DFT (r2SCAN) predicts that Sn3Pt12V (P4/mmm, no. 123) has a V magnetic moment of 1.47 Bohr magnetons.

DFT (r2SCAN) gives HfZr3Co8 (R3m) a Hf magnetic moment of -0.30 Bohr magnetons.

DFT (r2SCAN) gives InRh4Fe3 (P4/mmm, no. 123) a Rh magnetic moment of 0.87 Bohr magnetons.

DFT (r2SCAN) predicts that ScTaCoRu (P4mm) has a Sc magnetic moment of -0.09 Bohr magnetons, a Ta magnetic moment of -0.07 Bohr magnetons, a Co magnetic moment of 1.45 Bohr magnetons and a Ru magnetic moment of 0.07 Bohr magnetons.

DFT (r2SCAN) predicts that Fe2VTa (P4/mmm, no. 123) has a Ta magnetic moment of -0.26 Bohr magnetons, a V magnetic moment of -1.23 Bohr magnetons and a Fe magnetic moment of 2.12 Bohr magnetons.

r²SCAN+U predicts that K2CuF4 (Cmce) has a Cu magnetic moment of 0.79 Bohr magnetons.

r²SCAN+U gives VSnLi4O6 (C2, no. 5) a V magnetic moment of 0.80 Bohr magnetons.

DFT (r2SCAN) gives Heusler TiCo2Si a Co magnetic moment of 1.17 Bohr magnetons and a Ti magnetic moment of -0.13 Bohr magnetons.

DFT (r2SCAN) gives PuLi5O6 (C2/m, no. 12) a Pu magnetic moment of 1.14 Bohr magnetons.

r²SCAN+U predicts that K2UBr4F2 (C2/m) has a U magnetic moment of 1.59 Bohr magnetons and a F magnetic moment of -0.04 Bohr magnetons.

r²SCAN+U+rVV10 gives RbCrH2F6 (C2/c) a Cr magnetic moment of 2.38 Bohr magnetons.

r²SCAN+U predicts that Li6CuB4O10 (P1) has a Cu magnetic moment of 0.70 Bohr magnetons.

DFT (r2SCAN) gives VCrNa2Se4 (P2/m, no. 10) a Cr magnetic moment of 2.99 Bohr magnetons and a V magnetic moment of 1.88 Bohr magnetons.

DFT (r2SCAN) gives SnRuNiMn (F-43m, no. 216) a Mn magnetic moment of 3.81 Bohr magnetons, a Ni magnetic moment of 0.71 Bohr magnetons and a Ru magnetic moment of 0.52 Bohr magnetons. In experiments on SnRuNiMn (alloy, L2_1-type with Ni/Ru disorder on 4c/4d, Fm-3m), the ordered moment is 1.69 μB (for Mn, 1.5 K, powder neutron diffraction).

r²SCAN+U gives NaU(SO4)2·H2O (P3_221, no. 154) a U magnetic moment of 2.59 Bohr magnetons.

DFT (r2SCAN) gives IrYSi (P4/nmm, no. 129) an Y magnetic moment of 0.07 Bohr magnetons.

r²SCAN+U+rVV10 gives MoSe2Cl12 (Fdd2, no. 43) a Mo magnetic moment of 1.42 Bohr magnetons.

DFT (r2SCAN) predicts that RhMgEu (P-62m, no. 189) has a Eu magnetic moment of 6.72 Bohr magnetons.

r²SCAN+rVV10 predicts that CuTlK2Cl5 (P4/mmm, no. 123) has a Cu magnetic moment of 0.28 Bohr magnetons.

r²SCAN+rVV10 predicts that La3CoTe (P63/m) has a La magnetic moment of 0.12 Bohr magnetons and a Co magnetic moment of 1.41 Bohr magnetons.

DFT (r2SCAN) gives Co3Ti2Zr (P4/mmm, no. 123) a Zr magnetic moment of -0.04 Bohr magnetons and a Ti magnetic moment of -0.32 Bohr magnetons.

r²SCAN+rVV10 gives C14H20CoSi2 (P2_1, no. 4) a Co magnetic moment of 0.82 Bohr magnetons.

DFT (r2SCAN) predicts that Np3BiNa4S8 (R-3m, no. 166) has a Np magnetic moment of 3.67 Bohr magnetons.

DFT (r2SCAN) gives Co3Mn2V (Cmmm, no. 65) a V magnetic moment of -0.66 Bohr magnetons.

DFT (r2SCAN) predicts that MnAuAl2 (P4/mmm) has a Mn magnetic moment of 3.42 Bohr magnetons and an Al magnetic moment of -0.09 Bohr magnetons.

DFT (r2SCAN) predicts that PdY2Ca (Cmcm, no. 63) has a Ca magnetic moment of 0.07 Bohr magnetons, an Y magnetic moment of 0.17 Bohr magnetons and a Pd magnetic moment of 0.06 Bohr magnetons.

DFT (r2SCAN) predicts that Hf3FeIr2 (Cmmm) has a Fe magnetic moment of 1.83 Bohr magnetons.

DFT (r2SCAN) gives Co3Mn (I4/mmm, no. 139) a Mn magnetic moment of 3.34 Bohr magnetons. As measured, Co0.75Mn0.25 (alloy, Fm-3m) has an ordered moment of 0.21 μB (for Mn, average moment).

r²SCAN+rVV10 predicts that PuCdRbS3 (P2_1/m, no. 11) has a Pu magnetic moment of 4.70 Bohr magnetons.

DFT (r2SCAN) predicts that shandite Sn2Rh3S2 (R-3m, no. 166) has a Rh magnetic moment of 0.15 Bohr magnetons.

DFT (r2SCAN) predicts that GdLi8O6 (R-3, no. 148) has a Gd magnetic moment of 6.70 Bohr magnetons and an O magnetic moment of -0.14 Bohr magnetons.

DFT (r2SCAN) gives GaCo2Zr2 (Immm, no. 71) a Zr magnetic moment of -0.11 Bohr magnetons and a Co magnetic moment of 1.03 Bohr magnetons.